Computed values

With rev-vdW-DF2, we obtain for Ge2Bi2Te5 (R3m) (biaxially strained by -1% in the (0001) plane) an average volume per atom of 31 Å3/atom. With rev-vdW-DF2, we obtain for PbZrO3 (P4mm) (on the lattice of PbTiO3) a VRH shear modulus G of 68.37 GPa, a Hill-averaged Young's modulus of 185.5 GPa, an elastic stiffness constant C11 of 328.6 GPa, an elastic stiffness constant C12 of 130.4 GPa, an elastic stiffness constant C13 of 176.9 GPa and an elastic stiffness constant C33 of 311.5 GPa. Calculations on Cr2AsBr2I (Pmm2) with rev-vdW-DF2 yield a net magnetization of 1.0 μB per atom. Calculations on CdAlS2Cl (P2/m) (at 4.5 GPa) with HSE06@PBE yield a theoretical minimum direct band gap of 2.732 eV. In experiments on NbLiO3 (R3c), the smallest direct gap is 4.12 eV (optical absorption). Calculations on NbLiO3 (Cmcm) with PBE0@PBE yield a theoretical minimum direct band gap of 6.102 eV. Measurements on unstrained ZrCl3 (C2/m) find a volume of 40.84 Å³/atom (diffraction). Calculations on ZrCl3 (P6_3/mcm) (biaxially strained by -1.2% in the (10-10) plane) with DFT (LDA) yield an average volume per atom of 23 Å3/atom. Calculations on LiAg2 (P-3m1) with DFT-PBEsol yield a Θ_D (elastic) of 245.6 K. With DFT (LDA), we obtain for MoNbS4 (P-6m2) (-1% [1-100] uniaxial strain) a theoretical electronic band gap of 0.0 eV. With hybrid DFT (HSE06), we obtain for ordered TiS1.5Se0.5 (P3m1) (at the lattice parameters of Hf2S3Se) a theoretical electronic band gap of 0.7 eV. With DFT-PBEsol, we obtain for mullite-type Al4Bi2O9 (biaxially strained by -2% in the (001) plane) a longest O bond length in the first coordination shell of 2.171 Å and a relative change in the (001) interplanar spacing of 1.198 %. Experiment gives unstrained TiO2 (P42/mnm) a volume of 10.39 Å³/atom (diffraction). Calculations on TiO2-II (biaxially strained by -1.5% in the (010) plane) with Buckingham (force field) yield an average volume per atom of 10 Å3/atom. Measurements on BaTiO3 (tetragonal, P4mm) at ambient pressure find a smallest direct gap of 3.13 eV (single crystal, 298 K, from k^2 extrapolation, optical absorption edge). With revPBE, we obtain for tetragonal BaTiO3 (P4mm) (at 4 GPa) a theoretical minimum direct band gap of 2.300 eV. With DFT-PBEsol, we obtain for LuNi2B2C (I4/mmm) (+3% biaxial strain in the (001) plane) an average volume per atom of 11 Å3/atom. Calculations on ordered CsGeBr1.5I1.5 (Pmmm) (at a pressure of 1.5 GPa) with DFT-PBE yield an average volume per atom of 37 Å3/atom. With DFT-PBEsol, we obtain for ordered Hf0.5Ti0.5VSi2 (Pm) a mean density of states in a window of roughly ±0.2 eV centred on E_F of 0.634 states/eV per atom. Calculations on Zr4ZnPbC2 (P-6m2) with DFT-PBE yield an average volume per atom of 18 Å3/atom. When MgZn2O3 (alloy, P63mc) is measured, the band gap is 3.99 eV (film, optical transmission). With DFT (LDA), we obtain for MgZn2O3 (P3m1) (P3m1 order with 17% unlike pairs) a theoretical minimum direct band gap of 1.189 eV. Calculations on ordered W0.25Mo0.75N (P-3m1) with DFT (LDA) yield an average volume per atom of 10 Å3/atom. With DFT-PBEsol, we obtain for WVZr (Imma) (under biaxial strain of -1.5% in the (001) plane, other dimensions fixed) a mean density of states in a window of roughly ±0.2 eV centred on E_F of 1.054 states/eV per atom, a strain energy of 10.77 meV atom⁻¹ and a half-trace of the in-plane stress tensor (compression negative) of -6.872 GPa. With MACE-MPA-0 (machine-learned potential), we obtain for Bi3Pd4Sb (P-6m2) (remark: without LO-TO splitting) a maximum zone-center phonon frequency (no LO-TO splitting) of 161 cm⁻¹. With DFT-PBEsol, we obtain for V2Nb3CN4 (Amm2) an average volume per atom of 10 Å3/atom. With PBE0, we obtain for SnCdSSe (R3m) (at the lattice parameters of PbSnSSe) a theoretical electronic band gap of 1.3 eV. With DFT-PBEsol, we obtain for AgLuNa2I6 (Fm-3m) a conduction-band effective mass of 0.33 m_e. Calculations on Si6Ge3CSn2 (P1) (biaxially strained by +1% in the (010) plane) with DFT-PBEsol yield a longest C bond length in the first coordination shell of 2.082 Å and a relative change in the (010) interplanar spacing of -0.698 %. With SCAN, we obtain for Ti3N2O3 (Cmc2_1) a conduction-band effective mass of 1.47 m_e. Calculations on SnGeSiN4 (Pm) with PBE+D3(BJ) yield a conduction-band effective mass of 0.30 m_e. Calculations on MnFeNi (Imm2) with MEAM (force field) (remark: without LO-TO splitting) yield a maximum zone-center phonon frequency (no LO-TO splitting) of 233 cm⁻¹. Calculations on ordered InSe0.5S0.5 (P-6m2) with PET-MAD-S 1.6+D3(BJ) (machine-learned potential) (remark: without LO-TO splitting) yield a maximum zone-center phonon frequency (no LO-TO splitting) of 285 cm⁻¹. With DFT-PBE, we obtain for ordered Rb0.5Li0.5TaO3 (Pmm2) (-1% [100] uniaxial strain) a conduction-band effective mass of 0.47 m_e. With PET-OMat-S (machine-learned potential), we obtain for Ba2Pd4PSi3 (P4mm) (remark: without LO-TO splitting) a maximum zone-center phonon frequency (no LO-TO splitting) of 343 cm⁻¹. Calculations on AlTlRb6O6 (Cm) with DFT (LDA) yield a conduction-band effective mass of 0.48 m_e. With DFT-PBE, we obtain for ordered ScGa0.5Al0.5O3 (R3) a hole effective mass m_h* harmonically averaged over directions of 1.854 m_e.